First-principles data

In3GaSe4 (P21/m) / PET-OMat-S+D3(BJ) (machine-learned potential) (remark: without LO-TO splitting) / top optical phonon 251 cm⁻¹
ScIn3, (111) film, about 13 Å thick, with Al for the outermost In / DFT-PBE / density of states within about 0.2 eV of the Fermi level 0.509 states/eV per atom
calcium magnesium antimonide CaMg2Sb2 (P-3m1, #164), (0001)-oriented surface, 14.9 Å thick / HSE06@PBE / electron affinity 2.4 eV
Al5 As3 P2 (I-4m2, #119), (1 0 0)-oriented surface, 5.9 Å thick / DFT-r2SCAN / electron affinity 5.0 eV
Mn2 O7 P1 V1 (Cm, #8) / PBEsol+U / largest spin moment on one atom 4.544 μB
AlIn (P4/mmm) / DFT-PBE / volume 22 Å³ per atom
orthorhombic GeS (Pnma), sheet, 3 layers / HSE06@PBE / calculated smallest direct gap 2.000 eV [experimental value: bulk GeS (Pnma): smallest direct gap 1.7 eV (single crystal, 20 K, photoreflectance)]
YScN2, (110) film, about 10 Å thick ({100} on the underlying cubic axes), with Al for the outermost Y / revTPSS / calculated band gap 0.4 eV
CsCl-type CoFe, point defect Pd_Co, doped with 6.25% palladium / DFT-PBE / lattice constant a 2.856 Å / mean distance from the doped site to its 8 nearest neighbours 2.550 Å / change in volume per atom 1.525 %
nickel arsenide NiAs, (11-20) thin film, roughly 7 Å in thickness, outermost Ni sites occupied by Fe / DFT-PBEsol / density of states within about 0.2 eV of the Fermi level 0.750 states/eV per atom / spin polarisation near the Fermi level -23.65 % / largest spin moment on one atom 1.534 μB
As1 O4 Sb1, point defect Cl_O (site 3 of 3) in a sheet, site fraction 1/16 / DFT-r2SCAN (remark: doubtful) / electron affinity 4.6 eV
intermetallic Ru2NiCu (R-3m, #166), (11-20)-oriented surface, 5.2 Å thick / PET-OMat-S (machine-learned potential) / surface energy 2.3 J/m²